Calculated properties

SevenNet-l3i5 (machine-learned potential) predicts that FePtPdNi (Pmmm, #47) (-4.5% biaxial strain in the (010) plane) has a ΔE vs. the undeformed cell of 38.04 meV per atom and a mean in-plane stress (negative in compression) of -11.01 GPa.

PBEsol gives ordered Mg0.5Zn0.5O (R-3m, #166) (-2.4% uniaxial strain along [1-100]) a lowest q = 0 optical phonon frequency ν_opt (minus sign if imaginary) of 152.2 cm^-1, a mean clamped-ion dielectric constant of 4.004 and a directionally averaged long-wavelength refractive index of 2.001.

PET-OMat-S (machine-learned potential) predicts that ordered Sn0.75Ge0.25 (P3m1, #156) has an E_f of 0.04 eV atom⁻¹.

PBEsol predicts that La2ScInO6 (P2_1/c, #14) (+2.4% biaxial strain in the (001) plane) has a longest center-to-vertex distance in the In coordination polyhedron of 2.233 Å and an εzz (z normal to the (001) plane) of -2.146 %.

GW (G0W0@PBE) gives HfSiO4 (F-43m, #216) (-1.2% uniaxial strain along [111]) a calculated energy band gap of 7.10 eV. When unstrained HfSiO4 (amorphous) is measured, the band gap is 6.0 eV.

PBEsol predicts that Ba3Nb2SnO9 (P4/mmm, #123) has an E_f of -2.78 eV atom⁻¹.

PBEsol predicts that VTaNb2N4 (P4/mmm) has a calculated energy band gap of 0.00 eV.

PBE gives Sn3Ge2SiN8 (Pm, #6) (+1.5% uniaxial strain along [100]) a longest center-to-vertex distance in the N coordination polyhedron of 2.056 Å and a mean transverse strain ε_trans of -0.390 %.

MACE-MPA-0 (machine-learned potential) predicts that FeAu4 (R-3m, #166) (remark: without LO-TO splitting) has an ω_max(Γ) of 191 cm^-1.

SevenNet-l3i5 (machine-learned potential) gives ordered Mg0.25Zn0.75O (Amm2, #38) an average volume per atom of 12.9 Å^3/atom.

HSE06 predicts that a sheet of ZrS2 (+4% uniaxial strain along a shortest lattice vector) has a calculated minimum direct energy gap of 2.360 eV.

WC gives ZrN (P6_3/mmc, #194) (+0.8% biaxial strain in the (0001) plane) a N(E) within ~0.2 eV of EF of 0.260 states/eV per atom.

revPBE predicts that spinel GeFe2O4 (at 6 GPa) has a magnetization M of 1.14 Bohr magnetons per atom.

PBEsol predicts that Ti3Ni3Al2 (Pm, #6) (-1% uniaxial strain along [001]) has a lattice parameter a of 5.073 Å, a b-axis length of 4.182 Å, a cell parameter along the c axis of 5.248 Å, a mass density of 5.866 g cm⁻³, a mean nearest-neighbor separation of 2.504 Å and a shortest bond length from Ti to its first coordination sphere of 2.493 Å.

PET-OMat-S (machine-learned potential) predicts that Zr5C2N3 (C2/m, #12) has a lowest q = 0 optical phonon frequency ν_opt (minus sign if imaginary) of 173.6 cm^-1.

optB88-vdW predicts that YScBN3 (C2/m, #12) (remark: doubtful) has a me* of 0.33 m0.

GFN1-xTB (tight binding) gives 2H-WSe2 (P63/mmc) (+3% biaxial strain in the (0001) plane, other dimensions held) (remark: without LO-TO splitting) an ω_max(Γ) of 298 cm^-1. As measured, unstrained WSe2 (P63/mmc) has a highest zone-centre phonon of 310 cm⁻¹ (resonant Raman scattering).

PET-OMAD-S (machine-learned potential) predicts that GeSiC2 (R3m) has an E_f of 0.06 eV atom⁻¹.

PBEsol predicts that In2GaAlSb4 (Pmm2, #25) has an E_f of -0.08 eV atom⁻¹.

rVV10 predicts that Ge2Ga2Te5 (P-3m1, #164) (at 3 GPa) has a lattice parameter a of 4.136 Å, a cell parameter along the c axis of 16.18 Å, a mass density of 6.394 g cm⁻³, a mean nearest-neighbor separation of 2.854 Å, a shortest bond length from Ge to its first coordination sphere of 2.913 Å and a longest center-to-vertex distance in the Ge coordination polyhedron of 2.977 Å.

SevenNet-l3i5 (machine-learned potential) gives KFeHf2O6 (Amm2, #38) an average volume per atom of 14.0 Å^3/atom.

PBEsol predicts that MgZnSe2 (P3m1) (-0.8% biaxial strain in the (0001) plane) (remark: without LO-TO splitting) has an ω_max(Γ) of 295 cm^-1.

LDA gives InTe (C2/m, #12) (remark: doubtful: it includes the strain energy of another functional's geometry) an E_f of -0.26 eV atom⁻¹. In the lab, InTe (I4/mcm) shows a formation enthalpy of -71.2 kJ/mol (298.15 K, direct synthesis in a calorimetric bomb).

HSE06@PBE predicts that InGaAlN3 (P3m1) has a calculated minimum direct energy gap of 1.803 eV.